Simulation summary

* ordered Ta0.5Nb0.5Bi (Pmm2): DFT-HSE06 volume per atom 22.5 Å³/atom
* InAsSSe3 (P1): DFT-r2SCAN volume per atom 29.1 Å³/atom
* AgInC4N4 (P-43m): DFT (LDA) volume per atom 24.3 Å³/atom
* AgMgZn4 (P-6): DFT-r2SCAN volume per atom 15.5 Å³/atom
* Cs2RbTlCl4 (I4/mmm), +1% uniaxial strain along [001]: PET-OMAD-S (machine-learned potential) volume per atom 37.5 Å³/atom
* MgCd3S2Te2 (Fmm2): LDA+U volume per atom 27.9 Å³/atom
* IrCu (I4_1/amd): LAK volume per atom 13.5 Å³/atom
* NbTi3Sb2P2 (P3m1), +3% uniaxial strain along [0001]: PET-OMat-S (machine-learned potential) volume per atom 18.5 Å³/atom
* MgTe (P-3m1): DFT (LDA) volume per atom 31.3 Å³/atom; vs experiment: MgTe (P63mc): volume 32.42 Å³/atom (diffraction)
* SrZn2 (P6/mmm): DFT-HSE06 volume per atom 25.9 Å³/atom; vs experiment: SrZn2 (Imma): volume 24.28 Å³/atom (diffraction)
* Ir5Pt3 (P4/mmm), at 2.5 GPa: DFT-HSE06 volume per atom 14.3 Å³/atom
* BaWSe4 (I4_1/amd), -1% biaxial strain in the (001) plane: DFT-PBEsol volume per atom 34.4 Å³/atom